DFT (PBEsol) run on SrCu2O3 [Cmmm], at 10 GPa (remark: doubtful) finished: minimum first-shell coordination distance d_min of Cu = 1.864 Å
vdW-DF3-opt2 run on Mg2Si [P4/nmm] finished: atomic volume = 19.9 Å³ per atom; vs lab value: Mg2Si (Fm-3m): volume 21.22 Å³/atom (diffraction)